According to CHGNet 0.3.0 (machine-learned potential), CsNpCuS3 (space group Cmcm, no. 63) (+2% uniaxial strain along [010]) has a volume of 26.4 Å³/atom. Experiment gives unstrained CsNpCuS3 (Cmcm) a volume of 25.55 Å³/atom (100 K, diffraction).
At the B3LYP level, KAlSe2 (space group I4/mcm, no. 140) (-2.4% biaxial strain in the (001) plane) shows an onset of strong absorption (10 per μm) of 5.049 eV, a reflectance at 589 nm of 14.16 %, a refractive index at 589 nm of 2.207, an extinction coefficient at 589 nm of 0.000, a refractive index at 193 nm of 3.300 and an extinction coefficient at 193 nm of 1.467.
According to r²SCAN+D3(BJ), Li2HSbS4 (space group P1) has a computed smallest direct gap of 2.386 eV.
At the DFT-r2SCAN level, LaB4C4 (space group P-6m2, no. 187) (-1.2% biaxial strain in the (0001) plane) shows a lattice constant a of 5.331 Å, a lattice constant c of 4.653 Å, a density of 3.337 g/cm³, a mean distance to the nearest neighbour of 1.670 Å, a shortest distance from C to its first shell of neighbours of 1.516 Å and a longest distance from C to its first shell of neighbours of 1.548 Å.